Simulation summary

crystal; space group; theory; result; expt.
D022 NbAl3; -; AM05; "a-axis lattice constant 3.823 Å; c lattice constant 8.558 Å"; a = 3.845, c = 8.601 Å (D0_22)
europium selenide EuSe2; I4/mcm; GGA-PBEsol; "a-axis lattice constant 6.244 Å; c lattice constant 7.519 Å"; a = 6.396, c = 7.859 Å (tetragonal, single crystal, 273 K, single-crystal X-ray diffraction)
Na6Si3OS8; P21/c; HSE06+D3; "a-axis lattice constant 6.641 Å; length of lattice vector b 14.046 Å; c lattice constant 17.038 Å; ∠(a, c) 112.70 degrees"; -
h-LuMnO3; P63cm; SCAN; "a-axis lattice constant 5.990 Å; c lattice constant 11.378 Å"; a = 6.032, c = 11.358 Å (hexagonal, powder, XRD Rietveld refinement)
Cd2SiO4; Fddd; HSE; "a-axis lattice constant 6.049 Å; length of lattice vector b 9.883 Å; c lattice constant 11.807 Å"; a = 6.011 Å (single crystal, single-crystal X-ray diffraction, on the paper's own axes)
gadolinium silver germanide GdAgGe; P-62m; PBE+D3; "a-axis lattice constant 7.109 Å; c lattice constant 4.214 Å"; a = 7.17, c = 4.241 Å (hexagonal ZrNiAl-type, single crystal, 300 K, powder XRD)
La2O2Te; I4/mmm; rev-vdW-DF2; "a-axis lattice constant 4.117 Å; c lattice constant 13.017 Å"; a = 4.123, c = 13.096 Å (X-ray diffraction)
triclinic CuWO4; P-1; HSE; "a-axis lattice constant 4.796 Å; length of lattice vector b 4.875 Å; c lattice constant 5.947 Å; angle between the b and c axes 87.46 degrees; ∠(a, c) 80.41 degrees; interaxial angle gamma 86.18 degrees"; a = 4.709, b = 5.845, c = 4.884 Å (triclinic cuproscheelite, powder x-ray diffraction, on the paper's own axes)
Ca-Bi compound CaBi2; Cmcm; SCAN; "a-axis lattice constant 4.727 Å; length of lattice vector b 17.027 Å; c lattice constant 4.535 Å"; a = 4.721, c = 4.619 Å (ZrSi2-type orthorhombic, 273 K, Cmcm setting, powder X-ray diffraction, on the paper's own axes)
Cu2Sb; P4/nmm; vdW-DF2; "a-axis lattice constant 4.220 Å; c lattice constant 6.377 Å"; a = 4, c = 6.092 Å (tetragonal)
olivine Tm2ZnS4; -; RPBE; "a-axis lattice constant 13.547 Å; length of lattice vector b 7.880 Å; c lattice constant 6.355 Å"; a = 13.308, b = 7.769, c = 6.285 Å (diffraction, on the paper's own axes)
cubic La2O3; -; RPBE; a-axis lattice constant 11.500 Å; a = 11.38 Å (bixbyite type)